formula & space group & case & experiment & functional & remark & result \\
\hline
Ga4Cr2O9 & P-3c1 & - & - & r²SCAN & - & bulk modulus 235 GPa \\
zirconium dioxide & P4_2/nmc & - & thermal conductivity = 2.5 W/(m K) (tetragonal, ceramic, 293 K, Y2O3-stabilised (Y-TZP)) & Boltzmann equation in r2SCAN & - & r2SCAN BTE coherent share of κ_lat at room temperature 8.69 %; max-to-min anisotropy ratio of the phonon thermal conductivity at room temperature from r²SCAN BTE calculations 1.38; minimum over directions of the lattice thermal conductivity κl at room temperature from r2SCAN Boltzmann transport 4.35 W/m-K; ⟨Γ/ω⟩ (phonon BTE, r2SCAN, 300 K) 5.10 %; κl,avg (300 K, phonon BTE, r2SCAN) 5.45 W/m-K; isotropically averaged lattice contribution to the thermal conductivity for a crystallite size of 20 nm at room temperature (DFT, r2SCAN) 3.99 W/m-K \\
vanadium(III) oxide & C2/c & double counting: following, bands: r2scan, kelvin: 600, wavelength: 633 & - & r2SCAN+DMFT at 600 K with a U on the anions, paramagnetic, from the conductivity under 0.5 eV & as a metal, which may be false & DMFT plasma frequency from the optical conductivity below 0.5 eV 1.44 eV \\
Y2MgPd2 & P4/mbm & - & - & r²SCAN & - & cell volume per atom 22.3 Å³ per atom \\
Ga3PdSr2 & P-6m2 & - & - & r²SCAN & - & modulus of rigidity (G) 24 GPa; E 63 GPa \\
Hf3Sc4O12 & P-1 & - & - & r²SCAN & - & cell volume per atom 11.6 Å³ per atom \\
TcTa4 & I4/m & - & - & r²SCAN & - & density ρ 15.88 g/cm3; formation energy with respect to competing phases 17 meV atom⁻¹; energy of cohesion 7.87 eV/atom; density of states at the Fermi energy 0.76 per eV per atom \\
ordered InSe0.75S0.25 & Cm & temperature: 300, bands: hse06, carriers: electrons, doping: 19 & - & phonons at Γ and the response to a field (r2SCAN+rVV10) & - & low-frequency dielectric constant used as input to AMSET 9.4; effective PO phonon energy ħω_PO 29 meV \\
Sr3S5H4 & C2 & - & - & r2SCAN+rVV10 & - & cell volume per atom 23.8 Å³ per atom \\
Er2K2B2SeO10 & P2_1/c & - & - & HSE06 & 4f levels left out & computed band gap Eg 4.33 eV \\
Zr4BN2 & C2/m & spin-orbit: if heavy & - & r²SCAN & - & 300 K resistivity of 8-nm-wide square nanowires from r2SCAN, corrected for spin-orbit interaction where applicable 46.6 μΩ cm \\
ZrSnSe4 & Imm2 & - & - & r2SCAN+rVV10 & - & lattice thermal conductivity along the a axis at room temperature from the Boltzmann transport equation with r2SCAN 5.20 W/m-K; κL along b at room temperature (r2SCAN, phonon BTE) 3.11 W/m-K; lattice contribution to the c-axis thermal conductivity at room temperature from Boltzmann transport theory at the r2SCAN level 0.86 W/m-K; mean free path above which phonons carry half of the heat at room temperature (Boltzmann transport, r²SCAN) 30.0 nm; κL (avg., isotopically pure, 300 K, r2SCAN-BTE) 3.09 W/m-K; four-phonon contribution to the total scattering rate of heat-carrying phonons at room temperature (BTE, r2SCAN) 11.0 % \\
Ga2GeTe & I-42d & - & - & r²SCAN & - & max. k_t² 1.2 %; d33,max 5.2 pC/N; e33,max 0.43 C/m2; maximum effective transverse piezoelectric coefficient e31,f 0.40 C/m2; largest g33 over all crystal orientations 34.7 mV m/N; max. harvester FoM e31,f²/ε 1.2 GPa \\
CdErCsTe3 & Cmcm & temperature: 300 & - & Boltzmann equation in r2SCAN & - & κl,avg (300 K, phonon BTE, r2SCAN) 0.82 W/m-K; minimum over directions of the lattice thermal conductivity κl at room temperature from r2SCAN Boltzmann transport 0.32 W/m-K; max-to-min anisotropy ratio of the phonon thermal conductivity at room temperature from r²SCAN BTE calculations 4.05; ⟨Γ/ω⟩ (phonon BTE, r2SCAN, 300 K) 2.44 %; r2SCAN BTE coherent share of κ_lat at room temperature 8.30 % \\
HgCu2SiS4 & I-42m & temperature: 300 & - & r²SCAN & - & lattice contribution to the thermal conductivity at room temperature, maximized over direction (Boltzmann equation, r2SCAN functional) 1.95 W/m-K; κL (avg., isotopically pure, 300 K, r2SCAN-BTE) 1.65 W/m-K; four-phonon contribution to the total scattering rate of heat-carrying phonons at room temperature (BTE, r2SCAN) 31.4 %; mean free path above which phonons carry half of the heat at room temperature (Boltzmann transport, r²SCAN) 55.6 nm; lattice thermal conductivity along the a axis at room temperature from the Boltzmann transport equation with r2SCAN 1.95 W/m-K; κL along b at room temperature (r2SCAN, phonon BTE) 1.95 W/m-K \\
CrTi2B2 & P4/mbm & - & - & r²SCAN & - & enthalpy of formation -0.68 eV/atom \\
Sc8CN3(0001) surface & R-3m & - & - & r²SCAN & - & WF 4.41 eV \\
SnScO2 & R-3m & - & - & r²SCAN & - & modulus of rigidity (G) 58 GPa; E 151 GPa \\
Ta3S4 & P6_3/m & - & - & HSE06, intrinsic part, bands filled at 300 K & - & spin-Hall conductivity (SHC) at the HSE06 level -39 ħ/e S/cm; SHC for spin along the spin-current direction (HSE06) 143 ħ/e S/cm \\
Rh2As & Pnma & - & - & PBEsol & - & bulk modulus 217 GPa \\
SmPtGa & Pnma & - & - & linear response in PBEsol & - & electron-phonon mass enhancement parameter λ 0.513 \\
trirutile nickel antimonate & - & - & NiSb2O6 (tetragonal trirutile, P42/mnm): band gap = 3.2 eV (powder, nanostructure, UV-vis absorption) & r2SCAN+U & - & computed smallest direct gap 1.97 eV; computed band gap including spin-orbit coupling 1.94 eV \\
Pb3AlZr5 & P6_3/mcm & - & - & r²SCAN & - & bulk modulus 106 GPa \\
TaTiC2 & P4/mmm & - & - & r2SCAN, for the best-conducting or the mean polarisation & above a zero of ε1 at 1.73 eV that is too damped to count & energy ħω_pl of the lowest plasma resonance (highest-conductivity or mean polarisation) 23.34 eV \\
Ba6AgO2 & C2/m & (20-1) surface & - & r²SCAN & - & surface energy γ 0.28 J/m2 \\
TiNaCsO3 & Cmcm & - & - & HSE06 & - & optical dielectric constant 3.22; minimum optical phonon frequency at q = 0 40 cm⁻¹; highest optical phonon frequency for q → 0 including the nonanalytic term 865 cm⁻¹ \\
K3SbS4 & I-43m & - & K3SbS4 (Cmc21): highest zone-centre phonon = 390 cm⁻¹ (powder, Raman) & r2SCAN+rVV10 & without LO-TO splitting & highest-frequency Γ mode without LO–TO splitting 357 cm⁻¹ \\
SnZrO4(111) surface & P2/c & - & - & r2SCAN+rVV10 & - & ionization potential 7.22 eV \\
ordered ZrSn0.5Ge1.5 & Pmma & - & - & the Boltzmann equation for a metal (on r2SCAN's electron-phonon coupling, with PBEsol's spin-orbit correction) & - & r2SCAN electron mean free path at room temperature, including any spin-orbit correction 7.9 nm; ρph(300 K) from r2SCAN with any SOC correction 43.63 μΩ cm; 300 K resistivity of 8-nm-wide square nanowires from r2SCAN, corrected for spin-orbit interaction where applicable 58.4 μΩ cm; electron transport relaxation time τtr at room temperature (Drude model, r2SCAN, incl. any SOC correction) 13.5 fs; resistivity anisotropy ρ_max/ρ_min 3.52; phonon-limited electrical resistivity at room temperature in the lowest-resistivity direction 32.50 μΩ cm \\
Sc2S & P-3m1 & - & - & r²SCAN & - & total magnetic moment per atom 0.00 Bohr magnetons per atom \\
NiO2 & R-3m & - & - & r2SCAN+U & - & enthalpy of formation -0.69 eV/atom \\
monoclinic MoY2O6 & - & - & - & r²SCAN & - & computed band gap Eg 2.39 eV \\